rVV10 gives Hf3S2SeTe3 in R3 (-1% biaxial strain in the (0001) plane) a mean atomic volume of 27.2 A^3/atom. r²SCAN+D3(BJ) gives Ta4NbW in C2/m (+1.6% biaxial strain in the (010) plane) a mean atomic volume of 17.7 A^3/atom. DFT (LDA) gives GaAl2BP4 in Amm2 a mean atomic volume of 17.6 A^3/atom. r²SCAN+rVV10 gives 2H-WTe2 in P63/mmc a mean atomic volume of 25.7 A^3/atom. PET-OMat-S (machine-learned potential) gives high-pressure clinoenstatite (magnesium metasilicate) in C2/c (biaxial ε_∥ = -1.5%, (001) plane) a mean atomic volume of 10.3 A^3/atom. In the lab, unstrained MgSiO3 (Pbca) shows a volume of 10.42 Å³/atom (diffraction). hybrid DFT (HSE06) predicts that Be2Ru in P6_3/mmc has a mean atomic volume of 9.3 A^3/atom. DFT (r2SCAN) predicts that Li3Y2ScS3Te3 in P31m has a mean atomic volume of 25.7 A^3/atom. PET-OMat-S (machine-learned potential) predicts that Pb2MgSSe2 in Imm2 (-0.75% uniaxial strain along [100]) has a mean atomic volume of 25.9 A^3/atom. HSE06+D3(BJ) predicts that TiSnPtS6 in R3 (biaxial ε_∥ = -1.2%, (0001) plane) has a mean atomic volume of 19.3 A^3/atom. DFT (r2SCAN) predicts that MgCu2SnOSe3 in Cm has a mean atomic volume of 20.6 A^3/atom. DFT (r2SCAN) gives ZnZrF6 in R-3 (+1.6% uniaxial strain along [0001]) a mean atomic volume of 16.3 A^3/atom. MACE-MPA-0 (machine-learned potential) predicts that BaSrCa2S8 in P2 has a mean atomic volume of 26.0 A^3/atom.